Simulation summary

Within rev-vdW-DF2, BaPd3Te2 (P321) is found to have an atomic volume of 27.0 Å³ per atom.

U2Cs2O7 (C2/m) was studied in r2SCAN, where its atomic volume equals 19.9 Å³ per atom.

Within HSE06, InTl2KF6 (Fm-3m) is found to have an atomic volume of 19.5 Å³ per atom.

TiCuGeAs (P4/nmm) was studied in r2SCAN, where its atomic volume equals 15.2 Å³ per atom.

Al3In2K2F13 (C2/m) was studied in r2SCAN+rVV10, where its atomic volume equals 13.9 Å³ per atom.

AcTe (P63/mmc) was studied in r2SCAN, where its atomic volume equals 38.1 Å³ per atom.

BiTlCs2F6 (R-3) was studied in r2SCAN+rVV10, where its atomic volume equals 22.5 Å³ per atom. As measured, BiTlCs2F6 (Fm-3m) has a volume of 23.01 Å³/atom (diffraction).

Within r2SCAN, BaMg2F6 (P4/mmm) is found to have an atomic volume of 14.4 Å³ per atom.

CdSb (Pbca) was studied in r2SCAN+rVV10, where its atomic volume equals 28.8 Å³ per atom. Experiment gives it a volume of 28.46 Å³/atom (diffraction).

Within r2SCAN+rVV10, NbRbOBr4 (C2) is found to have an atomic volume of 28.2 Å³ per atom.

Within rev-vdW-DF2, CdPb2O2Cl2 (C2/m) is found to have an atomic volume of 21.9 Å³ per atom.

SnTi3Zn8O16 (Pm) was studied in r2SCAN, where its atomic volume equals 11.0 Å³ per atom.

Within r2SCAN+rVV10, YCsI3 (P63/mmc) is found to have an atomic volume of 42.4 Å³ per atom.

KAg2P (I4/mmm) was studied in r2SCAN+rVV10, where its atomic volume equals 26.3 Å³ per atom.

Y2CCl3 (C2/m) was studied in r2SCAN+D4, where its atomic volume equals 24.1 Å³ per atom.

TlPdSr2 (Fm-3m) was studied in r2SCAN, where its atomic volume equals 29.5 Å³ per atom.

MgPd2Zn (I4/mmm) was studied in r2SCAN, where its atomic volume equals 14.7 Å³ per atom.

Within r2SCAN, AlLiTe2 (Pna21) is found to have an atomic volume of 30.4 Å³ per atom.

Within PBEsol, TlInO4H4 (C2) is found to have an atomic volume of 11.6 Å³ per atom.

Within r2SCAN, IrCePN (P4/nmm) is found to have an atomic volume of 16.4 Å³ per atom.

BiK2H (Cmcm) was studied in r2SCAN, where its atomic volume equals 38.7 Å³ per atom.

Within r2SCAN, Sc3B2NS (R3m) is found to have an atomic volume of 12.4 Å³ per atom.

NbInPbS2 (R3m) was studied in PBEsol, where its atomic volume equals 22.1 Å³ per atom.

AgSrO2 (P3112) was studied in r2SCAN, where its atomic volume equals 17.3 Å³ per atom.